Calculated properties

r2SCAN+U shifted to the HSE06 gap predicts that La3UO7 in Cmcm has a direct absorption onset at α = 1 μm⁻¹ of 4.42 eV, a computed onset–gap separation (E_onset − E_gap) of 0.75 eV, a direct absorption onset at α = 10 μm⁻¹ of 5.63 eV, a direct absorption coefficient at 589 nm of 0.00 per μm and an ideal solar cell efficiency for a 0.5 μm thick absorber with direct absorption only of 0.2 %.
r²SCAN predicts that MgO in Ibam has an energy above hull (E_hull) of 105 meV/atom, an E_coh per atom of 5.14 eV per atom and a ρ_calc of 2.92 g/cm3. Experiment gives MgO (Fm-3m) a cohesive energy of 5.2 eV per atom (with the zero-point energy taken out). Experiment gives MgO (periclase, Fm-3m) a density of 3.58 g/cm³ (298 K).
r²SCAN predicts that Ca3Au3Al in C2/m has an interband imaginary permittivity ε″ at 3 eV of 5.6 and an interband imaginary permittivity ε″ at 5 eV of 4.9.
r²SCAN predicts that La2CoRh4P3 in P-4m2 has a La 5d orbital occupancy per atom of 2.3, a mean energy of the filled lanthanum 5d states measured from the Fermi level of -3.06 eV, a La 4f orbital occupancy per atom of 0.2, a mean energy of the filled lanthanum 4f states measured from the Fermi level of -2.26 eV, a Co 3d orbital occupancy per atom of 7.6 and a mean energy of the filled cobalt 3d states measured from the Fermi level of -3.22 eV.